Calculated properties

With PET-MAD-S 1.6 (machine-learned potential), we obtain for Cu6Hf2TiAs6 [#162] an elastic constant C44 of 46.45 GPa, a Poisson's ratio from the Hill-averaged bulk and shear moduli of 0.295, a polycrystalline longitudinal sound velocity of 4.703 km s⁻¹, a polycrystalline transverse sound velocity of 2.534 km s⁻¹ and a θD from elastic constants of 330.4 K.

With BEEF-vdW, we obtain for Re3Ir [#221] (lattice parameters set to Mn3Ir values) an elastic constant C44 of 534.5 GPa, a Poisson's ratio from the Hill-averaged bulk and shear moduli of 0.312, a polycrystalline longitudinal sound velocity of 7.268 km s⁻¹, a polycrystalline transverse sound velocity of 3.799 km s⁻¹ and a θD from elastic constants of 553.2 K.

Calculations on Sb2SSe2 [#164] with rev-vdW-DF2 yield an elastic constant C44 of 9.47 GPa and a Poisson's ratio from the Hill-averaged bulk and shear moduli of 0.294.

Calculations on PbGe8Si3 [P3m1] with MACE-MPA-0 (machine-learned potential) yield an elastic constant C44 of 29.01 GPa, a Poisson's ratio from the Hill-averaged bulk and shear moduli of 0.283, a polycrystalline longitudinal sound velocity of 4.769 km s⁻¹, a polycrystalline transverse sound velocity of 2.624 km s⁻¹ and a θD from elastic constants of 302.0 K.

With PET-OMAD-S (machine-learned potential), we obtain for CuGa2Te4 [I-42m] (started as I-42m) an elastic constant C44 of 23.40 GPa, a relative energy vs. the Fmm2 polymorph of 0.00 meV per atom, a Poisson's ratio from the Hill-averaged bulk and shear moduli of 0.312, a polycrystalline longitudinal sound velocity of 3.040 km s⁻¹, a polycrystalline transverse sound velocity of 1.588 km s⁻¹ and a θD from elastic constants of 174.0 K.

Calculations on Nb2TiMo [P4/mmm] (on the lattice of Nb2WMo) with PET-OMat-S (machine-learned potential) yield an elastic constant C44 of 12.13 GPa, a Poisson's ratio from the Hill-averaged bulk and shear moduli of 0.431, a polycrystalline longitudinal sound velocity of 5.007 km s⁻¹, a polycrystalline transverse sound velocity of 1.741 km s⁻¹ and a θD from elastic constants of 229.1 K. Experimentally, unstrained Nb2TiMo (alloy, Im-3m) has a Debye temperature of 322 K (calorimetric, T^3 term of low-temperature heat capacity).

Calculations on BeCu2I4 [#121] with MACE-MPA-0+D3(BJ) (machine-learned potential) yield an elastic constant C44 of 19.00 GPa, a Poisson's ratio from the Hill-averaged bulk and shear moduli of 0.290, a polycrystalline longitudinal sound velocity of 2.865 km s⁻¹, a polycrystalline transverse sound velocity of 1.557 km s⁻¹ and a θD from elastic constants of 169.8 K.

With SevenNet-l3i5 (machine-learned potential), we obtain for Sr2Li2CoO2Se2 [#139] (remark: doubtful: it relaxed to a cell whose proportions differ from the given one's by over 8%) an elastic constant C44 of 32.88 GPa, a Poisson's ratio from the Hill-averaged bulk and shear moduli of 0.281, a polycrystalline longitudinal sound velocity of 4.864 km s⁻¹, a polycrystalline transverse sound velocity of 2.682 km s⁻¹ and a θD from elastic constants of 342.4 K.

With SevenNet-0 (machine-learned potential), we obtain for EuMgBi2 [#139] an elastic constant C44 of 7.99 GPa, a Poisson's ratio from the Hill-averaged bulk and shear moduli of 0.309, a polycrystalline longitudinal sound velocity of 2.191 km s⁻¹, a polycrystalline transverse sound velocity of 1.152 km s⁻¹ and a θD from elastic constants of 122.5 K.

Calculations on LaPdPb [#187] with PET-OMAD-S (machine-learned potential) yield an elastic constant C44 of 27.30 GPa and a Poisson's ratio from the Hill-averaged bulk and shear moduli of 0.422.

With SevenNet-0 (machine-learned potential), we obtain for Ti4PbSn [#187] an elastic constant C44 of 12.19 GPa, a Poisson's ratio from the Hill-averaged bulk and shear moduli of 0.401, a polycrystalline longitudinal sound velocity of 4.221 km s⁻¹, a polycrystalline transverse sound velocity of 1.718 km s⁻¹ and a θD from elastic constants of 217.4 K.

Calculations on Ti5Co4Al [#123] with PET-OMat-S (machine-learned potential) yield an elastic constant C44 of 61.39 GPa, a Poisson's ratio from the Hill-averaged bulk and shear moduli of 0.340, a polycrystalline longitudinal sound velocity of 5.906 km s⁻¹, a polycrystalline transverse sound velocity of 2.909 km s⁻¹ and a θD from elastic constants of 404.7 K.

Calculations on Ni8CuAg [#83] with MACE-MPA-0 (machine-learned potential) yield an elastic constant C44 of 109.8 GPa, a Poisson's ratio from the Hill-averaged bulk and shear moduli of 0.321, a polycrystalline longitudinal sound velocity of 5.421 km s⁻¹, a polycrystalline transverse sound velocity of 2.786 km s⁻¹ and a θD from elastic constants of 409.5 K.

Calculations on MgFePd6 [#123] with PET-OMat-S (machine-learned potential) yield an elastic constant C44 of 76.45 GPa, a Poisson's ratio from the Hill-averaged bulk and shear moduli of 0.338, a polycrystalline longitudinal sound velocity of 4.529 km s⁻¹, a polycrystalline transverse sound velocity of 2.239 km s⁻¹ and a θD from elastic constants of 302.6 K.

With PET-OMat-S (machine-learned potential), we obtain for RbTlZn2As2 [#164] an elastic constant C44 of 14.27 GPa, a Poisson's ratio from the Hill-averaged bulk and shear moduli of 0.221, a polycrystalline longitudinal sound velocity of 3.348 km s⁻¹, a polycrystalline transverse sound velocity of 2.004 km s⁻¹ and a θD from elastic constants of 217.4 K.

Calculations on Nb4Au3 [#191] with PET-MAD-S 1.6 (machine-learned potential) yield an elastic constant C44 of 69.18 GPa, a Poisson's ratio from the Hill-averaged bulk and shear moduli of 0.333, a polycrystalline longitudinal sound velocity of 4.751 km s⁻¹, a polycrystalline transverse sound velocity of 2.378 km s⁻¹ and a θD from elastic constants of 303.8 K.

Calculations on SrAl2P2 [#194] with PET-OMAD-S+D3(BJ) (machine-learned potential) yield an elastic constant C44 of 45.76 GPa, a Poisson's ratio from the Hill-averaged bulk and shear moduli of 0.229, a polycrystalline longitudinal sound velocity of 6.491 km s⁻¹, a polycrystalline transverse sound velocity of 3.846 km s⁻¹ and a θD from elastic constants of 455.8 K.

With MACE-MPA-0 (machine-learned potential), we obtain for BaAuZn2Ga [#107] an elastic constant C44 of 24.00 GPa, a Poisson's ratio from the Hill-averaged bulk and shear moduli of 0.330, a polycrystalline longitudinal sound velocity of 2.979 km s⁻¹, a polycrystalline transverse sound velocity of 1.501 km s⁻¹ and a θD from elastic constants of 175.9 K.

Calculations on Y3TiCo8 [R3m] with PET-OMat-S (machine-learned potential) yield an elastic constant C44 of 26.44 GPa, a Poisson's ratio from the Hill-averaged bulk and shear moduli of 0.372, a polycrystalline longitudinal sound velocity of 4.309 km s⁻¹, a polycrystalline transverse sound velocity of 1.947 km s⁻¹ and a θD from elastic constants of 268.1 K.

Calculations on MnPd8 [#139] with PET-OMat-S (machine-learned potential) yield an elastic constant C44 of 76.63 GPa, a Poisson's ratio from the Hill-averaged bulk and shear moduli of 0.340, a polycrystalline longitudinal sound velocity of 4.318 km s⁻¹, a polycrystalline transverse sound velocity of 2.126 km s⁻¹ and a θD from elastic constants of 287.1 K.

With SevenNet-l3i5 (machine-learned potential), we obtain for Cs4RbLiO2Se [#123] an elastic constant C44 of 6.58 GPa, a Poisson's ratio from the Hill-averaged bulk and shear moduli of 0.331, a polycrystalline longitudinal sound velocity of 2.731 km s⁻¹, a polycrystalline transverse sound velocity of 1.371 km s⁻¹ and a θD from elastic constants of 138.4 K.

With MACE-MPA-0 (machine-learned potential), we obtain for Ta4Co3 [#191] an elastic constant C44 of 61.45 GPa, a Poisson's ratio from the Hill-averaged bulk and shear moduli of 0.331, a polycrystalline longitudinal sound velocity of 4.757 km s⁻¹, a polycrystalline transverse sound velocity of 2.392 km s⁻¹ and a θD from elastic constants of 325.7 K.

With PET-OMAD-S (machine-learned potential), we obtain for Sc3RuIr2Pb3 [P-62m] an elastic constant C44 of 63.96 GPa, a Poisson's ratio from the Hill-averaged bulk and shear moduli of 0.291, a polycrystalline longitudinal sound velocity of 4.080 km s⁻¹, a polycrystalline transverse sound velocity of 2.216 km s⁻¹ and a θD from elastic constants of 276.1 K.

Calculations on ScTi2InN [P4/mmm] with PET-OMat-S (machine-learned potential) yield an elastic constant C44 of 64.60 GPa, a Poisson's ratio from the Hill-averaged bulk and shear moduli of 0.284, a polycrystalline longitudinal sound velocity of 6.175 km s⁻¹, a polycrystalline transverse sound velocity of 3.394 km s⁻¹ and a θD from elastic constants of 448.8 K.